| formula | symmetry | system | method | remark | volume [Å³/atom] | experimental value |
|---|---|---|---|---|---|---|
| antifluorite potassium sulfide | - | - | PET-OMat-S (machine-learned potential) | - | 34.7 | volume = 33.65 Å³/atom (diffraction) |
| HfNbC2 | P4/mmm | - | PBE | - | 11.9 | - |
| InGaN₂ | P-4m2 | - | MS2 | - | 13.6 | - |
| anti-CdI2-type silver subfluoride | - | +2% uniaxial deformation along [1-100] | RPBE | - | 16.7 | unstrained Ag2F (P-3m1): volume = 14.56 Å³/atom (diffraction) |
| β-tin | - | pressurized to 2 GPa | MACE-MPA-0 (machine-learned potential) | - | 27.3 | Sn (I41/amd) at ambient pressure: volume = 27.06 Å³/atom (298 K, diffraction) |
| RuCoSi₂ | P4/mmm | - | LDA | - | 11.2 | - |
| Zr2Ir | I4/mcm | - | r2SCAN | - | 20.4 | - |
| InBN₂ | P-4m2 | biaxial ε∥ = +0.5%, (110) plane | SevenNet-0 (machine-learned potential) | - | 10.4 | - |
| zinc oxide (ZnO) | F-43m | - | PET-OMAD-S+D3(BJ) (machine-learned potential) | - | 11.6 | ZnO (P63mc): volume = 11.90 Å³/atom (293 K, diffraction) |
| alpha-molybdenum diboride | - | - | PBEsol | - | 8.6 | volume = 8.36 Å³/atom (diffraction) |
| antifluorite lithium sulfide | Fm-3m | - | PBEsol | doubtful | 15.0 | volume = 15.62 Å³/atom (diffraction) |
| rock-salt ZrC | Fm-3m | at 2 GPa | PBEsol | - | 12.6 | ZrC (Fm-3m) at ambient pressure: volume = 12.98 Å³/atom (298 K, diffraction) |
| CdHgTe₂ | P-4m2 | - | PET-OMAD-S (machine-learned potential) | - | 34.4 | - |
| C15 TaV2 | Fd-3m | - | PET-MAD-S 1.6 (machine-learned potential) | - | 14.9 | volume = 15.29 Å³/atom (diffraction) |
| Al₂SbAs | P-4m2 | - | LDA | - | 25.3 | - |
| diamond (carbon) | - | pressurized to 3 GPa | PET-OMAD-S (machine-learned potential) | - | 5.6 | C (Fd-3m) at ambient pressure: volume = 5.67 Å³/atom (313 K, diffraction) |
| B2 cesium iodide | - | - | SCAN | - | 48.5 | volume = 47.62 Å³/atom (diffraction) |
| rock-salt calcium selenide | - | biaxial ε∥ = +1%, (001) plane | PBE+D3 | - | 26.3 | - |
| palladium (Pd) | - | pressurized to 4 GPa | PBEsol | - | 14.3 | Pd (Fm-3m) at ambient pressure: volume = 14.71 Å³/atom (diffraction) |
| silver (Ag) | - | - | PBE | - | 17.8 | volume = 16.87 Å³/atom (diffraction) |
| hexagonal vanadium diboride | - | - | r2SCAN | - | 7.8 | volume = 7.93 Å³/atom (295 K, diffraction) |
| aluminum arsenide (AlAs) | - | -1.2% uniaxial deformation along [110] | AM05 | - | 22.9 | unstrained AlAs (F-43m): volume = 22.67 Å³/atom (diffraction) |
| cubic boron phosphide | - | pressurized to 20 GPa | r2SCAN | - | 10.5 | BP (F-43m) at ambient pressure: volume = 11.77 Å³/atom (diffraction) |
| CsCl-type RuTi | - | - | r2SCAN | - | 14.4 | volume = 14.47 Å³/atom (diffraction) |